DFT results

According to TASK, Ba4N2HI (#166) has an average electron effective mass of 0.73 mₑ.

At the HSE06 hybrid DFT level, TaB (tantalum monoboride) (#63) shows a volume of 11.2 Å^3/atom. When it is measured, the volume is 11.21 Å³/atom (diffraction).

According to MACE-MPA-0 (machine-learned potential), AuPd2Ca3 (#123) has a formation energy of -0.72 eV/atom.

At the RPA@PBEsol level, GaRhIrSc (#216) (remark: doubtful: it includes the strain energy of another functional's geometry) shows a formation energy of -0.93 eV/atom.

According to r2SCAN meta-GGA, AuKCl2 (#166) has a formation energy of -1.24 eV/atom.

At the r2SCAN meta-GGA level, CdMgY2Cs2Se6 (#38) (using the Cs2Y2MgZnSe6 cell parameters) shows a theoretical direct band gap of 2.841 eV.

According to HSE06 hybrid DFT, ScZrAl4 (F-43m) has a lowest optical-branch frequency at the BZ center (negative for an imaginary mode) of 167.8 cm^-1.

According to PET-OMAD-S (machine-learned potential), MgHgSi2Sb4 (I-4) has a lowest optical-branch frequency at the BZ center (negative for an imaginary mode) of 24.55 cm^-1.

According to HSE06 hybrid DFT, GaInBAs3 (#44) has a theoretical direct band gap of 0.771 eV.

According to r2SCAN+SOC, AlAu2Ag (#194) has an electronic DOS in a window of about ±0.2 eV centered on the Fermi energy of 0.327 states/eV per atom.

According to DFT-LDA, orthorhombic nickel monosilicide (#62) (uniaxial strain ∥ [100]: +2%) has a theoretical bandgap of 0.00 eV. Measurements on unstrained NiSi (Pnma) find a band gap of 0 eV (a metal, no gap).

According to MS-B86bl, CoFeTiSi (#216) ((001) in-plane biaxial strain of +1.5%, no out-of-plane cell relaxation) has an electronic DOS in a window of about ±0.2 eV centered on the Fermi energy of 0.436 states/eV per atom, a mean carrier speed at the Fermi energy of 2.573 10⁵ m/s, a spin polarization near the Fermi level of 99.98 %, a maximum local spin moment of 0.705 μB, a strain energy of 6.913 meV per atom and a direction-averaged in-plane stress σip (positive for tension) of 6.687 GPa.

At the GGA-PBEsol level, Zr2Se (#194) shows a (ρλ)_c of 41.14 10⁻¹⁶ Ω m².

According to SevenNet-l3i5+D3(BJ) (machine-learned potential), NbOBr2I (C2/m) has a volume of 27.5 Å^3/atom.

At the rVV10 level, LuAt3 (#63) shows a lowest optical-branch frequency at the BZ center (negative for an imaginary mode) of 14.96 cm^-1.

At the r2SCAN meta-GGA level, ZnCdSSe (Pmc21) shows a largest normal-mode wavenumber at the simulation cell's Brillouin-zone center of 305.5 cm^-1.